| compound | symmetry | method | atomic volume [Å3/atom] | lab value |
|---|---|---|---|---|
| rhombohedral Ca4NiO6 | R-3c | r2SCAN | 12 | - |
| Ta17Se3S4 | P4/nmm | r²SCAN+rVV10 | 18 | - |
| triclinic Lu15O48TaTcW7 | P1 | r2SCAN | 12 | - |
| V3Mn4Co | Im-3m | r2SCAN | 13 | - |
| orthorhombic CaGeOSe2 | P212121 | r²SCAN+rVV10 | 22 | - |
| orthorhombic InMg2O16SbTeZn7 | C2221 | HSE06 | 11 | - |
| orthorhombic GaLa3N | Cmcm | r2SCAN | 26 | - |
| monoclinic GeLa4N3 | P21/m | r2SCAN | 21 | - |
| cubic Mg2O8Ti3 | P4332 | r2SCAN | 11 | - |
| LaCo3Ga4 | P4/mmm | r2SCAN | 16 | - |
| YPdSb | P63mc | r²SCAN+rVV10 | 22 | - |
| rhombohedral dibarium nitride | R3m | r²SCAN+rVV10 | 33 | Ba2N (R-3m): volume = 35.03 Å³/atom (293 K, diffraction) |
| tetragonal GeMg2P4Sn | I-4 | HSE06 | 23 | - |
| Os2As2TeSe | P21 | r²SCAN+rVV10 | 19 | - |
| monoclinic Al7Au24La16Sr | Cm | r2SCAN | 24 | - |
| orthorhombic BaCsI3 | Pnma | r2SCAN | 55 | - |